DFT results

| crystal | symmetry | system | functional | remark | result | lab value |
|---|---|---|---|---|---|---|
| CdScAlS2Te2 | C2 | - | DFT-PBEsol | - | formation energy -0.84 eV per atom | - |
| Y2TaNbPb2 | P-4m2 | - | PET-MAD-S 1.6 (machine-learned potential) | - | formation energy -0.30 eV per atom | - |
| Hf2PdSb3 | P-4m2 | - | DFT (r2SCAN) | - | elastic constant C33 178.5 GPa; elastic constant C44 28.16 GPa; Poisson's ratio (Hill average) 0.339; longitudinal speed of sound in a polycrystal 3.979 km/s; transverse speed of sound in a polycrystal 1.965 km/s; elastic Debye temperature 234.1 K | - |
| Nb2FeNi9 | P4/mmm | on the lattice of Zr2FeNi9 | r²SCAN+rVV10 | - | magnetic moment 0.41 μB per atom | - |
| CaMnCl6 | R-3 | - | PET-OMat-S (machine-learned potential) | without LO-TO splitting | highest zone-center phonon 298 cm⁻¹ | - |
| TiAl3-type Pd3In | I4/mmm | -2% biaxial strain in the (001) plane | DFT (r2SCAN) | - | computed band gap 0.00 eV | - |
| Cu3BrI2 | Imm2 | - | DFT (r2SCAN) | - | computed smallest direct gap 1.377 eV | - |
| Bi2Sb2Se3 | R-3m | - | rev-vdW-DF2 | - | formation energy -0.28 eV per atom | - |
| HfTiNi2Si2 | Amm2 | - | SevenNet-l3i5 (machine-learned potential) | doubtful: it relaxed to a cell whose proportions differ from the given one's by over 8% | lowest optical phonon at the zone centre (negative if imaginary) 81.10 cm⁻¹ | - |
| CrCoPt2 | P4/mmm | +1.5% biaxial strain in the (001) plane | DFT (r2SCAN) | doubtful | mean Fermi velocity 2.772 10⁵ m/s | - |
| Fe2Ni | Immm | -1% biaxial strain in the (010) plane | MEAM (force field) | doubtful: it relaxed to a cell whose proportions differ from the given one's by over 8% | volume 11.5 Å³ per atom | - |
| h-BN | P63/mmc | -1.2% uniaxial strain along [1-100] | r²SCAN+rVV10 | doubtful | hole mass (harmonic mean over directions) 1.010 m_e | - |
| BaAs2Nb2O9 | I4/mmm | - | r²SCAN+D3(BJ) | - | formation energy -2.30 eV per atom | - |
| Mg2Ga2Te2Se3 | P-3m1 | - | PBEsol+D3(BJ) | - | volume 24.2 Å³ per atom | - |
| TiWMoCo | Imm2 | -0.5% uniaxial strain along [010] | hybrid DFT (HSE06) | - | density of states within about 0.2 eV of the Fermi level 0.563 states/eV per atom; spin polarisation near the Fermi level 26.81 %; largest spin moment on one atom 1.943 μB | - |
| stannite-type Cu2HgSiTe4 | - | at 1 GPa | hybrid DFT (HSE06) | - | change in volume -1.816 % | - |
| Hf2Ta3N4 | P-3m1 | - | DFT (r2SCAN) | - | formation energy -1.42 eV per atom | - |
| Sr2PtCoSi2 | P-4m2 | -1.6% biaxial strain in the (001) plane | hybrid DFT (HSE06) | - | computed band gap 0.00 eV | - |
| U2N3I3 | Pm | - | rVV10 | - | lattice constant a 6.224 Å; lattice constant b 3.718 Å; lattice constant c 8.338 Å; density 7.872 g/cm³; mean distance to the nearest neighbour 2.574 Å; β of the conventional cell 100.7 ° | - |
| Cd7Al3 | C2/m | - | DFT (r2SCAN) | - | density 7.036 g/cm³; mean distance to the nearest neighbour 2.978 Å; lattice constant a 16.09 Å; lattice constant b 4.293 Å; lattice constant c 6.031 Å; β of the conventional cell 100.6 ° | - |
| Sr3Mg2Ag2Bi4 | P-3m1 | -1.2% biaxial strain in the (0001) plane | vdW-DF2 | - | volume 33.7 Å³ per atom | - |
| Sc3FeN | Pm-3m | - | PET-OMat-S (machine-learned potential) | - | bulk modulus 94 GPa | - |
| PbN3Br | P21/m | - | DFT-PBEsol | - | longitudinal speed of sound in a polycrystal 3.388 km/s; transverse speed of sound in a polycrystal 1.782 km/s; elastic Debye temperature 227.4 K | - |
| C7H5P | Pc | - | HSE06+D3 | - | density 1.228 g/cm³; mean distance to the nearest neighbour 1.164 Å; lattice constant a 4.036 Å; lattice constant b 5.795 Å; lattice constant c 13.96 Å; β of the conventional cell 95.83 ° | - |
| Nb2TaVGe2 | Immm | on the lattice of Zr2TaVGe2 | optB88-vdW | - | density of states within about 0.2 eV of the Fermi level 0.708 states/eV per atom | - |
| chalcopyrite MgSiAs2 | - | +1.5% shear strain between [100] and [001] | GW (G0W0@r²SCAN) | - | onset of strong absorption (10 per μm) 2.952 eV; reflectance at 589 nm 28.21 %; refractive index at 589 nm 3.265; extinction coefficient at 589 nm 0.001; refractive index at 193 nm 1.776; extinction coefficient at 193 nm 2.443 | - |
| Na2TeF6 | P-31m | P-31m order with 33% unlike pairs | DFT (r2SCAN) | doubtful: two programs disagree under PBEsol | refractive index at 193 nm 1.619 | - |
| BaLa2PdO5 | P4/mbm | - | hybrid DFT (HSE06) | - | lattice constant a 6.866 Å; lattice constant c 5.925 Å; density 7.153 g/cm³; mean distance to the nearest neighbour 2.240 Å | - |
| Mg2LaSmCu4 | P-6m2 | -1% uniaxial strain along [0001] | hybrid DFT (HSE06) | - | computed band gap 0.00 eV | - |
| TiSn3SSe7 | P3m1 | at 2 GPa | HSE12 | - | computed smallest direct gap 1.303 eV | - |
| PdCrSe4 | P2/m | - | vdW-DF-cx | - | density of states within about 0.2 eV of the Fermi level 0.456 states/eV per atom; spin polarisation near the Fermi level 40.43 %; largest spin moment on one atom 2.792 μB | - |
| beta-WB | Cmcm | +2.4% biaxial strain in the (001) plane | HSE03 | - | volume 10.6 Å³ per atom | unstrained WB (I41/amd): volume = 10.27 Å³/atom (diffraction) |